## ordered In₀.₅Al₀.₅Sb in P3m1, no. 156
DFT (PBEsol) results
mean atomic volume: 32 Å3/atom

## rock-salt yttrium antimonide
DFT-LDA results
DOS within ~0.2 eV of E_F: 0.144 states/eV per atom
polycrystalline shear modulus in the Voigt-Reuss-Hill approximation: 41.03 GPa
Hill-averaged Young's modulus: 102.7 GPa
single-crystal elastic constant C11: 174.3 GPa
single-crystal elastic constant C12: 16.36 GPa
single-crystal elastic constant C44: 25.61 GPa

## Ag2 Al9 Cu1 in P4/mmm, no. 123
DFT (PBE) results
mean atomic volume: 16 Å3/atom

## ZrN in P63/mmc
PET-MAD-S 1.6 (machine-learned potential) results
lowest zone-centre optic mode frequency (negative when imaginary): 168.9 cm-1

## ordered W₀.₅Mo₀.₅Se₂ in P-6m2, no. 187, (0001)-plane biaxial strain: +4.5%, cell clamped out of plane
PBE+D3(BJ) results
mean nearest-neighbor separation: 2.565 Å
minimum first-shell coordination distance d_min of Mo: 2.563 Å
longest Mo bond length in the first coordination shell: 2.563 Å

## Cd2SnSiO6 in R3
DFT (PBEsol) results
remark: doubtful
m_h* (harmonic average over directions): 2.540 m0

## C1 N1 V1 W1 in I-4m2, no. 119
DFT (PBEsol) results
total magnetic moment per atom: 0.0 μB/atom

## Co3 Ni1 Si4 in R3, no. 146, biaxial ε_∥ = -3%, (0001) plane
DFT (PBEsol) results
remark: doubtful
strain energy: 28.03 meV/atom

## As1 Ba1 Ca1 I1 in Pmm2, no. 25
PET-OMAD-S (machine-learned potential) results
remark: without LO-TO splitting
maximum zone-center phonon frequency (no LO-TO splitting): 233 cm-1

## Ir2 Pd1 Pt1 Si4 in Pm, no. 6
DFT (PBEsol) results
unit-cell parameter a: 5.422 Å
length of lattice vector b: 3.524 Å
c-axis length: 6.027 Å
crystallographic density D_x: 11.51 g/cm3
mean nearest-neighbor separation: 2.400 Å
β (conventional cell): 90.10 degrees

## strontium stannate in P3m1, no. 156
SCAN results
remark: doubtful: it includes the strain energy of another functional's geometry
ΔE_f: -2.1 eV atom⁻¹

## silver(II) fluoride, nanosheet
DFT (PBEsol) results
electron work function: 6.9 eV

## ordered Na₀.₅Li₀.₅TaO₃ in Pmm2, no. 25
DFT (PBEsol) results
remark: doubtful
m_h* (harmonic average over directions): 1.702 m0

## C4 Si3 Zr1 in P3m1, no. 156
GFN1-xTB (tight binding) results
remark: doubtful
m_h* (harmonic average over directions): 1.652 m0

## TiGeO4 in P-4m2, at 2 GPa
SevenNet-0 (machine-learned potential) results
mean atomic volume: 10 Å3/atom

## TaSi3C2Ge2 in P3m1
DFT (PBE) results
remark: doubtful: it includes the strain energy of another functional's geometry
ΔE_f: 0.2 eV atom⁻¹

## In3 O12 Sc2 Y3 in R3, no. 146
DFT (PBEsol) results
crystallographic density D_x: 5.715 g/cm3
mean nearest-neighbor separation: 2.117 Å
unit-cell parameter a: 5.546 Å
c-axis length: 29.23 Å
average of the 6 shortest interatomic distances from the Y site: 2.274 Å

## W2ZrS6 in P3m1, -1.5% biaxial strain in the (0001) plane
GFN1-xTB (tight binding) results
DOS within ~0.2 eV of E_F: 0.135 states/eV per atom
strain energy: 5.557 meV/atom
avg. in-plane stress (+ = tension): -3.356 GPa

## Sc2BiAlO6 in R3
MACE-MPA-0+D3(BJ) (machine-learned potential) results
ΔE_f: -3.0 eV atom⁻¹

## cubic perovskite KMnF3 in Pm-3m, spins alternating (111) planes
DFT (PBE) results
remark: doubtful: it includes the strain energy of another functional's geometry
energy referenced to the solution from a ferromagnetic initial guess: -51.13 meV per Mn atom

## K1 Rb1 S3 in Cmc2₁, no. 36, +3% uniaxial deformation along [001]
DFT (PBEsol) results
ε(0): 8

## tungsten dioxide in P2₁/c, no. 14
DFT (PBEsol) results
mean atomic volume: 10 Å3/atom
measured: volume 11.09 Å³/atom (diffraction)

## Co1 Ni3 Si2 in P-3m1, no. 164, at the lattice parameters of RuNi₃Si₂
DFT (PBE) results
remark: doubtful: the average over energy may be far from the value at the Fermi level itself, and can even change the other way
DOS within ~0.2 eV of E_F: 0.606 states/eV per atom

## ReW2O9 in P-3m1
DFT (PBE) results
mean atomic volume: 14 Å3/atom